## rhombohedral BTO, external pressure of 6 GPa
GGA-PBE results
lattice parameter a: 5.656 angstrom
c lattice constant: 6.950 angstrom
mass per unit volume: 6.033 g cm⁻³
mean distance to the closest neighbouring atom: 2.069 angstrom
shortest Ba–neighbor distance in the first coordination shell: 2.776 angstrom
largest Ba–ligand distance in the first coordination shell: 2.894 angstrom
experiment: BaTiO3 (R3m) at ambient pressure: a = 5.655, c = 6.955 Å (diffraction); BaTiO3 (tetragonal, P4mm) at ambient pressure: density = 6 g/cm³

## LaLiP$_2$Pb (Pmmm, #47), (001) biaxial strain, ε = -0.75%
GGA-PBE results
lattice parameter a: 4.054 angstrom
b-axis length: 4.145 angstrom
c lattice constant: 6.535 angstrom
mass per unit volume: 6.275 g cm⁻³
mean distance to the closest neighbouring atom: 2.699 angstrom
shortest Pb–neighbor distance in the first coordination shell: 2.899 angstrom

## AgGaLa$_2$ (P4/mmm, #123), external pressure of 6 GPa
GGA-PBEsol results
lattice parameter a: 3.531 angstrom
c lattice constant: 7.610 angstrom
mass per unit volume: 7.972 g cm⁻³
mean distance to the closest neighbouring atom: 3.123 angstrom
mean bond length between the La site and its 14 nearest neighbours: 3.346 angstrom

## wurtzite InN (P63mc)
r²SCAN results
lattice parameter a: 3.551 angstrom
c lattice constant: 5.728 angstrom
mass per unit volume: 6.839 g cm⁻³
mean distance to the closest neighbouring atom: 2.163 angstrom
shortest In–neighbor distance in the first coordination shell: 2.163 angstrom
largest In–ligand distance in the first coordination shell: 2.173 angstrom
experiment: a = 3.533, c = 5.693 Å (300 K), density = 6.88 g/cm³

## ScNbO4 (P-4m2)
GGA-PBEsol results
lattice parameter a: 3.474 angstrom
c lattice constant: 5.151 angstrom
mass per unit volume: 5.391 g cm⁻³
mean distance to the closest neighbouring atom: 2.001 angstrom
shortest O–neighbor distance in the first coordination shell: 1.962 angstrom
largest O–ligand distance in the first coordination shell: 2.039 angstrom

## Cl$_6$MnSn (R3, #146), (0001) biaxial strain, ε = +2%
rev-vdW-DF2 results
lattice parameter a: 6.448 angstrom
c lattice constant: 17.37 angstrom
mass per unit volume: 3.077 g cm⁻³
mean distance to the closest neighbouring atom: 2.489 angstrom
shortest Cl–neighbor distance in the first coordination shell: 2.482 angstrom
largest Cl–ligand distance in the first coordination shell: 2.538 angstrom

## Al$_3$B$_4$N$_7$ (Cm, #8)
r2SCAN+rVV10 results
lattice parameter a: 7.317 angstrom
b-axis length: 6.492 angstrom
c lattice constant: 7.286 angstrom
mass per unit volume: 2.454 g cm⁻³
mean distance to the closest neighbouring atom: 1.520 angstrom
interaxial angle β in the conventional cell: 119.6 deg

## AuBe5-type Ni$_5$Zr, (111) biaxial strain, ε = -1.6%
GGA-PBE results
lattice parameter a: 6.662 angstrom
mass per unit volume: 8.648 g cm⁻³
mean distance to the closest neighbouring atom: 2.463 angstrom
shortest Ni–neighbor distance in the first coordination shell: 2.316 angstrom
largest Ni–ligand distance in the first coordination shell: 2.932 angstrom
relative change in the (111) interplanar spacing: 1.291 %
experiment: unstrained Ni5Zr (F-43m): a = 6.71 Å (powder X-ray diffraction)

## CoCuPt (P3m1, #156), (0001) biaxial strain, ε = +1.5%
GGA-PBE results
lattice parameter a: 2.716 angstrom
c lattice constant: 6.311 angstrom
mass per unit volume: 13.08 g cm⁻³
mean distance to the closest neighbouring atom: 2.565 angstrom
shortest Co–neighbor distance in the first coordination shell: 2.530 angstrom
largest Co–ligand distance in the first coordination shell: 2.716 angstrom

## Mg6LaCu (Amm2), at 1.5 GPa
GGA-PBE results
lattice parameter a: 4.810 angstrom
b-axis length: 6.171 angstrom
c lattice constant: 12.40 angstrom
mass per unit volume: 3.142 g cm⁻³
mean distance to the closest neighbouring atom: 2.951 angstrom

## Cd$_2$ClF$_3$ (R3m, #160), external pressure of 2 GPa
GGA-PBE results
lattice parameter a: 3.817 angstrom
c lattice constant: 23.04 angstrom
mass per unit volume: 5.436 g cm⁻³
mean distance to the closest neighbouring atom: 2.375 angstrom
mean distance between the Cd site and its first-shell neighbors: 2.351 angstrom

## h-BN (P63/mmc)
rev-vdW-DF2 results
lattice parameter a: 2.512 angstrom
c lattice constant: 6.584 angstrom
mass per unit volume: 2.291 g cm⁻³
mean distance to the closest neighbouring atom: 1.450 angstrom
experiment: a = 2.504, c = 6.674 Å (hexagonal, graphite-like), density = 2.27 g/cm³ (h-BN)

## WC-type niobium nitride, external pressure of 12 GPa
GGA-PBEsol results
lattice parameter a: 2.895 angstrom
c lattice constant: 2.824 angstrom
mass per unit volume: 8.662 g cm⁻³
mean distance to the closest neighbouring atom: 2.188 angstrom
shortest N–neighbor distance in the first coordination shell: 2.188 angstrom
largest N–ligand distance in the first coordination shell: 2.188 angstrom
experiment: NbN (WC type, P-6m2) at ambient pressure: a = 2.95, c = 2.772 Å (N-deficient, NbN0.80-NbN0.90); NbN (fcc, Fm-3m) at ambient pressure: density = 8.47 g/cm³

## Ti3Al (P63/mmc)
r²SCAN results
lattice parameter a: 5.753 angstrom
c lattice constant: 4.623 angstrom
mass per unit volume: 4.276 g cm⁻³
mean distance to the closest neighbouring atom: 2.817 angstrom
shortest Ti–neighbor distance in the first coordination shell: 2.814 angstrom
largest Ti–ligand distance in the first coordination shell: 2.939 angstrom
experiment: a = 5.77, c = 4.64 Å (DO19), density = 4.2 g/cm³

## TaWAs2Cl2 (P-6m2), at 4 GPa
PBE+D3(BJ) results
lattice parameter a: 2.986 angstrom
c lattice constant: 13.47 angstrom
mass per unit volume: 9.353 g cm⁻³
mean distance to the closest neighbouring atom: 2.608 angstrom
shortest W–neighbor distance in the first coordination shell: 2.517 angstrom
largest W–ligand distance in the first coordination shell: 2.517 angstrom

## AsNbO4 (P-1)
r²SCAN results
lattice parameter a: 5.440 angstrom
b-axis length: 7.594 angstrom
c lattice constant: 8.224 angstrom
mass per unit volume: 4.652 g cm⁻³
mean distance to the closest neighbouring atom: 1.811 angstrom

## FeCoNi2 (Pmma)
GGA-PBEsol results
lattice parameter a: 4.920 angstrom
b-axis length: 3.475 angstrom
c lattice constant: 4.937 angstrom
mass per unit volume: 9.136 g cm⁻³
mean distance to the closest neighbouring atom: 2.450 angstrom
shortest Co–neighbor distance in the first coordination shell: 2.447 angstrom

## HfPd$_5$ (F$\bar{4}$3m, #216)
GGA-PBE results
lattice parameter a: 7.347 angstrom
mass per unit volume: 11.90 g cm⁻³
mean distance to the closest neighbouring atom: 2.744 angstrom

## BiO$_6$Sr$_2$Ta (Pmm2, #25)
GGA-PBEsol results
lattice parameter a: 3.968 angstrom
b-axis length: 7.799 angstrom
c lattice constant: 5.383 angstrom
mass per unit volume: 6.590 g cm⁻³
mean distance to the closest neighbouring atom: 2.089 angstrom

## ordered In$_{0.5}$Al$_{0.5}$S$_{0.75}$Se$_{0.25}$ (Pm, #6), (010) biaxial strain, ε = +0.75%
GGA-PBEsol results
lattice parameter a: 4.572 angstrom
b-axis length: 3.787 angstrom
c lattice constant: 10.37 angstrom
mass per unit volume: 4.244 g cm⁻³
mean distance to the closest neighbouring atom: 2.446 angstrom
shortest Se–neighbor distance in the first coordination shell: 2.641 angstrom

## SiGe (P3m1), at 1 GPa
GGA-PBEsol results
lattice parameter a: 3.898 angstrom
c lattice constant: 12.87 angstrom
mass per unit volume: 3.949 g cm⁻³
mean distance to the closest neighbouring atom: 2.382 angstrom
shortest Ge–neighbor distance in the first coordination shell: 2.391 angstrom
largest Ge–ligand distance in the first coordination shell: 2.453 angstrom

## PtSiTa (F$\bar{4}$3m, #216)
GGA-PBEsol results
lattice parameter a: 5.951 angstrom
mass per unit volume: 12.73 g cm⁻³
mean distance to the closest neighbouring atom: 2.577 angstrom

## FeNi (R$\bar{3}$m, #166), (0001) biaxial strain, ε = +1.5%
GGA-PBEsol results
lattice parameter a: 2.506 angstrom
c lattice constant: 12.11 angstrom
mass per unit volume: 8.662 g cm⁻³
mean distance to the closest neighbouring atom: 2.484 angstrom
shortest Fe–neighbor distance in the first coordination shell: 2.484 angstrom
largest Fe–ligand distance in the first coordination shell: 2.506 angstrom
experiment: unstrained FeNi (tetrataenite, P4/mmm): density = 8.275 g/cm³ (calculated from cell)

## Cr$_3$Te$_4$ (C2/m, #12), (010) biaxial strain, ε = -1%
GGA-PBE results
lattice parameter a: 13.96 angstrom
b-axis length: 4.031 angstrom
c lattice constant: 6.901 angstrom
mass per unit volume: 6.466 g cm⁻³
mean distance to the closest neighbouring atom: 2.743 angstrom
shortest Te–neighbor distance in the first coordination shell: 2.712 angstrom
experiment: Cr3Te4 (monoclinic NiAs-derived, ordered Cr vacancies, C2/m): a = 13.985, b = 3.934, c = 6.866 Å (ceramic, 300 K, powder XRD, on the paper's own axes)